Task: estimate the HSE06 hybrid DFT result for monoclinic I3La2 (C2/m).
Answer: computed direct band gap 0.77 eV

Task: estimate the HSE06 hybrid DFT result for cubic Br6CsMnW (F-43m).
Answer: computed direct band gap 1.92 eV

Task: estimate the HSE06 hybrid DFT result for tetragonal AgBaClTe (P4/nmm).
Answer: computed direct band gap 2.18 eV

Task: estimate the r2SCAN+U result for orthorhombic CrH2MnO4 (Fdd2).
Answer: computed direct band gap 1.28 eV

Q: What does r2SCANh give for orthorhombic AlLi3S4Zn (Pna21)?
A: The computed direct band gap is 4.77 eV, the calculated density is 2.44 g/cm^3 and the signed distance to the hull of all other phases (positive above) is 31 meV/atom.

Q: What does r2SCAN+rVV10 give for hexagonal CsNiCl3 (caesium nickel chloride) (P63/mmc)?
A: The computed direct band gap is 2.58 eV.
In experiments on it, the optical gap is 3.51 eV (powder, diffuse reflectance).

Task: estimate the HSE06 hybrid DFT result for Li5GaO4 (Pbca).
Answer: computed direct band gap 5.71 eV, calculated density 2.97 g/cm^3 and signed distance to the hull of all other phases (positive above) -24 meV/atom

Q: What does HSE06 hybrid DFT give for monoclinic PON (phosphoryl nitride) (C2/m)?
A: The computed direct band gap is 6.94 eV.

Q: What does HSE06 hybrid DFT give for monoclinic HgPdS2 (C2/m)?
A: The computed direct band gap is 2.38 eV.

Q: What does HSE06 hybrid DFT give for NaBaSb (P4/nmm)?
A: The computed direct band gap is 1.12 eV.

Task: estimate the HSEsol result for orthorhombic Cs2Pd3Se4 (Fmmm).
Answer: computed direct band gap 2.15 eV, calculated density 5.83 g/cm^3 and signed distance to the hull of all other phases (positive above) -102 meV/atom

Task: estimate the r2SCAN+U+rVV10 result for CsNiWCl6 (P312).
Answer: computed direct band gap 2.53 eV

Task: estimate the r2SCAN+rVV10 result for hexagonal BiCsSr (P63/mmc).
Answer: computed direct band gap 0.82 eV

Q: What does HSE06 hybrid DFT give for hexagonal NNaSn (P63mc)?
A: The computed direct band gap is 2.10 eV.

Task: estimate the HSE06 hybrid DFT result for orthorhombic Bi2Cs2LiY (Pmc21).
Answer: computed direct band gap 1.44 eV

Q: What does HSE06 hybrid DFT give for monoclinic MnV2O6 (manganese(II) metavanadate) (C2)?
A: The computed direct band gap is 3.21 eV.
As measured, MnV2O6 (C2/m) has a smallest direct gap of 1.44 eV (powder, diffuse reflectance).

Task: estimate the HSE06 hybrid DFT result for orthorhombic ZnGeP2 (zinc germanium diphosphide) (Pmc21).
Answer: computed direct band gap 1.15 eV, calculated density 4.12 g/cm^3 and signed distance to the hull of all other phases (positive above) 25 meV/atom
Experimentally, ZnGeP2 (I-42d) has a density of 4.12 g/cm³ (single crystal). Experimentally, ZnGeP2 (phase not stated) has a smallest direct gap of 2.46 eV (120 K, thermoreflectance).

Q: What does r2SCAN+D4 give for triclinic (C5H10PN)(CH2PN) (P1)?
A: The computed direct band gap is 4.49 eV.

Q: What does r2SCAN meta-GGA give for tetragonal P4SiSr2 (I-42d)?
A: The computed direct band gap is 1.18 eV.

Q: What does r2SCAN+rVV10 give for tetragonal BLi4N5 (P4/mmm)?
A: The computed direct band gap is 3.45 eV.

Q: What does r2SCAN+rVV10 give for orthorhombic AgPb2Se4Y (Cmmm)?
A: The computed direct band gap is 0.98 eV.

Q: What does HSE06 hybrid DFT give for tetragonal AgRbSe3Zn2 (P42/mmc)?
A: The computed direct band gap is 0.90 eV.

Q: What does HSE06 hybrid DFT give for Li2SrGeS4 (I-42m)?
A: The computed direct band gap is 3.24 eV.
As measured, it has a band gap of 3.75 eV (tetragonal).

Task: estimate the HSE06 hybrid DFT result for hexagonal Be2N2Zn (P63mc).
Answer: computed direct band gap 3.68 eV, calculated density 4.54 g/cm^3 and signed distance to the hull of all other phases (positive above) 74 meV/atom

Q: What does HSE06 hybrid DFT give for triclinic Cs2P4S11 (P1)?
A: The computed direct band gap is 2.48 eV.

Q: What does HSE06 hybrid DFT give for trigonal AgErTe2 (P3m1) (remark: 4f levels left out)?
A: The computed direct band gap is 2.49 eV.

Task: estimate the r2SCAN+rVV10 result for CoMn2S2Br2 (P-4m2).
Answer: computed direct band gap 1.50 eV

Task: estimate the HSE06 hybrid DFT result for PdF4 (I41/a).
Answer: computed direct band gap 0.94 eV

Q: What does HSE06 hybrid DFT give for rhombohedral Bi2Ca3I6 (R-3m)?
A: The computed direct band gap is 1.13 eV.

Q: What does HSE06 hybrid DFT give for Cs2AcBr5 (P21/m)?
A: The computed direct band gap is 5.49 eV.

Q: What does HSEsol give for trigonal Cu2Mg2SSe2 (P3m1)?
A: The computed direct band gap is 1.94 eV, the calculated density is 4.93 g/cm^3 and the signed distance to the hull of all other phases (positive above) is 35 meV/atom.

Task: estimate the HSE06 hybrid DFT result for rhombohedral MgO12Re2Sr4 (R-3m).
Answer: computed direct band gap 3.26 eV